{"compound": "NiPt", "space_group": "Pm-3m", "method": "LAK", "volume [Å³ per atom]": 14}
{"compound": "Al4PNSb2", "space_group": "P-4m2", "method": "PET-OMat-S (machine-learned potential)", "volume [Å³ per atom]": 21}
{"compound": "CaZnGa2Al", "space_group": "I-4m2", "system": "+1.5% (001) biaxial strain", "method": "BLYP", "volume [Å³ per atom]": 21}
{"compound": "MoNb2CN2", "space_group": "I4/mmm", "method": "r2SCAN+D3(BJ)+SOC", "volume [Å³ per atom]": 11}
{"compound": "AgCuHgSnS4", "space_group": "I-4", "system": "+0.5% (100) biaxial strain", "method": "MACE-MPA-0 (machine-learned potential)", "volume [Å³ per atom]": 24}
{"compound": "SnWS2Te2", "space_group": "P3m1", "method": "r2SCAN+rVV10", "volume [Å³ per atom]": 25}
{"compound": "SnZrCl6", "space_group": "R-3", "system": "[0001] axis strained uniaxially by -0.8%", "method": "DFT-PBEsol", "volume [Å³ per atom]": 27}
{"compound": "Sr2Cr3As2O2", "space_group": "I-4m2", "method": "DFT-PBEsol", "volume [Å³ per atom]": 16}
{"compound": "HfAuCu4", "space_group": "F-43m", "method": "WC", "volume [Å³ per atom]": 13}
{"compound": "Ga5PAs3Sb", "space_group": "R3m", "system": "+1.5% uniaxial strain along [11-20]", "method": "HISS", "volume [Å³ per atom]": 23}
{"compound": "YAlN2", "space_group": "P3m1", "system": "[1-100] axis strained uniaxially by -3%", "method": "DFT-PBEsol", "volume [Å³ per atom]": 14}
{"compound": "Cs2AgRhF6", "space_group": "Fm-3m", "method": "PET-MAD-S 1.6+D3(BJ) (machine-learned potential)", "volume [Å³ per atom]": 17}
{"compound": "α-Zn2V2O7", "system": "[001] axis strained uniaxially by -1%", "method": "DFT-HSE06", "volume [Å³ per atom]": 13, "observed": "unstrained Zn2V2O7 (C2/m): volume 12.71 Å³/atom (diffraction)"}
{"compound": "Ba2CaWO6", "space_group": "I4/m", "method": "MACE-MPA-0 (machine-learned potential)", "volume [Å³ per atom]": 15, "observed": "volume 14.81 Å³/atom (diffraction)"}
{"compound": "Mg4SSe3", "space_group": "I-42m", "method": "DFT-r2SCAN", "volume [Å³ per atom]": 25}
{"compound": "Cu2ZnSnSe3S", "space_group": "Cm", "method": "DFT-r2SCAN", "volume [Å³ per atom]": 22}
{"compound": "CoAuSn", "space_group": "I4/mmm", "method": "DFT-HSE06", "volume [Å³ per atom]": 17}
{"compound": "Be3ZnSe4", "space_group": "P-43m", "method": "DFT-HSE06", "volume [Å³ per atom]": 19}
{"compound": "Ca5Pd", "space_group": "P-62m", "method": "revTPSS", "volume [Å³ per atom]": 33}
{"compound": "HgBiOTe", "space_group": "Cmme", "system": "under 1.5 GPa pressure", "method": "DFT-HSE06", "volume [Å³ per atom]": 23}
{"compound": "inverse perovskite Lu3InN", "method": "WC", "volume [Å³ per atom]": 20, "observed": "volume 20.39 Å³/atom (diffraction)"}
{"compound": "TiNbMoZn", "space_group": "P4mm", "system": "-2% uniaxial strain along [001]", "method": "DFT-HSE06", "volume [Å³ per atom]": 16}
{"compound": "quaternary Heusler MnCoNiSn", "system": "-0.5% (001) biaxial strain", "method": "MACE-MPA-0 (machine-learned potential)", "volume [Å³ per atom]": 14}
{"compound": "Bi2Cl2I3Br", "space_group": "P1", "method": "PET-OMat-S+D3(BJ) (machine-learned potential)", "volume [Å³ per atom]": 38}
{"compound": "MgMn3SeTe3", "space_group": "C2", "method": "DFT (LDA)", "volume [Å³ per atom]": 27}
{"compound": "LiLuNiSn", "space_group": "F-43m", "system": "-1% (001) biaxial strain", "method": "DFT-r2SCAN", "volume [Å³ per atom]": 16}
{"compound": "YMo2B6", "space_group": "P6/mmm", "method": "DFT-r2SCAN", "volume [Å³ per atom]": 10}
{"compound": "K3NaTe2", "space_group": "P-4m2", "method": "optB88-vdW", "volume [Å³ per atom]": 42}
{"compound": "GaAlNP", "space_group": "P3m1", "system": "[0001] axis strained uniaxially by +1.5%", "method": "DFT-PBEsol", "volume [Å³ per atom]": 16}
{"compound": "TeSe3O8", "space_group": "Ama2", "system": "[010] axis strained uniaxially by -3%", "method": "HSE06+D3(BJ)", "volume [Å³ per atom]": 14}
{"compound": "β-HfNBr", "space_group": "R-3m", "method": "r2SCAN+D3(BJ)", "volume [Å³ per atom]": 18, "observed": "HfNBr (Pmmn): volume 21.12 Å³/atom (diffraction)"}
{"compound": "Pt3PdSi2", "space_group": "C222", "method": "DFT-r2SCAN", "volume [Å³ per atom]": 15}